Simulation summary

Compound & Space group & System & Theory & Theoretical band gap [eV] & experimental value \\
\hline
Cr2N & I41/amd & - & HISS & 0.00 & Cr2N (P-31m): band gap = 0 eV (metallic, no gap) \\
tetragonal Zn2GeO4 & I-42d, #122 & P = 2.5 GPa & BLYP & 2.25 & Zn2GeO4 (R-3) at ambient pressure: band gap = 4.4 eV (powder, diffuse reflectance) \\
monoclinic TiPtS2Se2 & Pm, #6 & - & GW (G0W0 from r2SCAN) & 0.88 & - \\
rhombohedral Na4LiI5 & R-3m, #166 & +2% (11-20) biaxial strain & HSE06 & 4.56 & - \\
monoclinic LuV2O6 & C2/m, #12 & - & BEEF-vdW & 0.00 & - \\
monoclinic CuBi2S3F & P21/m, #11 & - & EV93 & 0.15 & - \\
GaTaO4 & P1 & - & HSE12 & 5.18 & GaTaO4 (P2/c): band gap = 4.61 eV (powder, diffuse reflectance) \\
hexagonal SnS2 & P-6m2, #187 & - & rev-vdW-DF2 & 0.25 & SnS2 (CdI2 type, P-3m1): band gap = 2.21 eV (indirect, optical absorption) \\
C15 ZrCo2 & Fd-3m, #227 & +1.5% (001) biaxial strain & HSE12 & 0.00 & - \\
rhombohedral SnSi6CGe6 & R3m, #160 & - & GFN1-xTB (tight binding) & 0.00 & - \\
hexagonal Sn4C2TeSe & P-6m2, #187 & - & rVV10 & 0.00 & - \\
orthorhombic TeS2 & P212121, #19 & - & HSE06+D3(BJ) & 1.52 & - \\